vulcanite CuTe (Pmmn) by HSEsol → cell volume per atom 22.2 Å³ per atom [experiment: volume = 22.45 Å³/atom (diffraction)]
triclinic NaSi<sub>3</sub>BO<sub>8</sub> (P-1, #2) by LAK → single-crystal elastic constant C33 131 GPa, single-crystal elastic constant C44 61.9 GPa, single-crystal elastic constant C66 43.1 GPa
Heusler Ru<sub>2</sub>MnGe by HSE06+D3 → cell volume per atom 12.9 Å³ per atom
α-VIr (Cmmm, #65) by LAK (remark: in its own antiferromagnetic order) → magnetic moment 0.00 μ_B/atom
perovskite sodium magnesium trifluoride (Pnma, #62) by r2SCAN+rVV10 → single-crystal elastic constant C33 130 GPa, single-crystal elastic constant C44 42.1 GPa, single-crystal elastic constant C66 49.7 GPa
rock-salt europium monosulfide by rVV10 (remark: without LO-TO splitting) → highest phonon wavenumber at q = 0 (without LO–TO splitting) 207 1/cm [experiment: zone-centre TO phonon = 178 cm⁻¹ (300 K)]
triclinic KAg<sub>2</sub>SbS<sub>3</sub> (P-1, #2) by HSEsol → formation energy -0.53 eV per atom
K (Im-3m) by rVV10 → shear modulus of a randomly oriented polycrystal 1.25 GPa, E<sub>iso</sub> 3.43 GPa, polycrystalline Poisson's ratio ν 0.366, single-crystal elastic constant C11 4.7 GPa, single-crystal elastic constant C12 4.1 GPa, single-crystal elastic constant C13 4.1 GPa [experiment: shear modulus = 1.3 GPa (bcc), Young's modulus = 3.4 GPa, Poisson's ratio = 0.35 (bcc, 298 K, annealed), C11 = 4.16 GPa (6 K), C12 = 3.14 GPa (A2, single crystal, 298 K, adiabatic)]
paraelectric caesium dihydrogen phosphate by r2SCANh → theoretical direct band gap 6.99 eV
m-gallium monotelluride, on the r2SCAN+rVV10 structure by B3LYP (remark: it relaxed far from the starting structure) → theoretical direct band gap 2.02 eV [experiment: band gap = 1.8 eV (layered, 0 K)]
calcium magnesium orthosilicate olivine by LDA → single-crystal elastic constant C33 242 GPa, single-crystal elastic constant C44 65.9 GPa, single-crystal elastic constant C66 51.9 GPa
2-manganese tetraphosphide, on the r2SCAN structure by LC-ωPBE → theoretical direct band gap 6.30 eV [experiment: MnP4 (monoclinic 8-layer (8L), C2/c): band gap = 0.28 eV (single crystal, thermal gap, twice the resistivity activation energy, resistivity vs temperature)]
monoclinic Ba<sub>6</sub>BiB<sub>3</sub>S<sub>12</sub> (P2<sub>1</sub>/c, #14) by revPBE (remark: it relaxed far from the starting structure) → theoretical direct band gap 2.63 eV
hexagonal K<sub>3</sub>SmGa<sub>3</sub>B<sub>12</sub>S<sub>12</sub>I (P6<sub>3</sub>22, #182) by HSE06 → cell volume per atom 21.2 Å³ per atom [experiment: volume = 21.05 Å³/atom (293 K, diffraction)]
CsCl-type CsI (Pm-3m) by PBEsol → zone-center transverse-optic mode frequency ω<sub>TO</sub> 58.2 1/cm [experiment: zone-centre TO phonon = 63.7 cm⁻¹ (CsCl structure, 298 K, inelastic neutron scattering)]
pyrite-type RuS2 (Pa-3) by OFR2 → theoretical bandgap energy 0.59 eV [experiment: band gap = 1.4 eV (laurite, approximate value)]
MgAl2O4 spinel (Fd-3m) by vdW-DF-cx → cell volume per atom 9.6 Å³ per atom [experiment: volume = 9.42 Å³/atom (diffraction)]
kagome-staircase nickel orthovanadate by PBEsol → cell volume per atom 10.3 Å³ per atom [experiment: volume = 10.65 Å³/atom (diffraction)]
EuB6 (Pm-3m) by B3LYP → magnetic moment 1.00 μ_B/atom [experiment: net moment = 1 μB/atom]
K4Nb6O17 (Pna21) by PBEsol → theoretical bandgap energy 2.88 eV [experiment: band gap = 3.3 eV (approximate value)]
rock-salt cerium monosulfide by PBEsol → single-crystal elastic constant C33 269 GPa, single-crystal elastic constant C44 29.5 GPa, single-crystal elastic constant C66 29.5 GPa
Ba3MgSb2O9 (P63/mmc) by B3LYP → cell volume per atom 14.8 Å³ per atom [experiment: volume = 14.21 Å³/atom (diffraction)]
rhombohedral MnPSe<sub>3</sub> (manganese selenophosphate) (R-3, #148) by PBEsol → cell volume per atom 22.8 Å³ per atom
LaPO4 (P21/c) by optB86b-vdW → a-axis lattice constant 6.504 angstrom, b-axis length 7.086 angstrom, cell length c 8.292 angstrom, β 126.52 deg [experiment: a = 6.839, b = 7.075, c = 6.508 Å (monazite, P21/n setting, powder XRD, on the paper's own axes)]
skutterudite cobalt triphosphide by HSEsol → cell volume per atom 13.7 Å³ per atom [experiment: volume = 14.33 Å³/atom (diffraction)]
A15 Nb<sub>3</sub>Au by RPBE → magnetic moment 0.00 μ_B/atom
hexagonal Cs<sub>2</sub>W<sub>3</sub>O<sub>9</sub>(TeO<sub>3</sub>) (P6<sub>3</sub>, #173) by r2SCAN+D4 → bulk modulus 60 GPa
sinoite (disilicon dinitride oxide) by r2SCAN+D3 → cell volume per atom 11.7 Å³ per atom [experiment: volume = 11.70 Å³/atom (diffraction)]
cubic diamond (carbon), on the r2SCAN structure by LC-ωPBE → theoretical direct band gap 12.21 eV [experiment: smallest direct gap = 7.3 eV (ultraviolet reflectance with Kramers-Kronig analysis)]
α-zirconium (P6<sub>3</sub>/mmc, #194) by optB88-vdW → single-crystal elastic constant C33 165 GPa, single-crystal elastic constant C44 22.4 GPa, single-crystal elastic constant C66 38.6 GPa [experiment: C33 = 164.8 GPa (hcp, single crystal, 298 K), C44 = 32 GPa (hexagonal, single crystal, 293 K), C66 = 43.2 GPa (α, single crystal, 73 K)]
trigonal TlAgSe<sub>2</sub> (P-31m, #162) by MS2 → cell volume per atom 27.6 Å³ per atom [experiment: volume = 28.01 Å³/atom (diffraction)]
hexagonal PtPb (P6<sub>3</sub>/mmc, #194) by r2SCAN → a-axis lattice constant 4.324 angstrom, cell length c 5.519 angstrom [experiment: a = 4.26, c = 5.47 Å (powder X-ray diffraction)]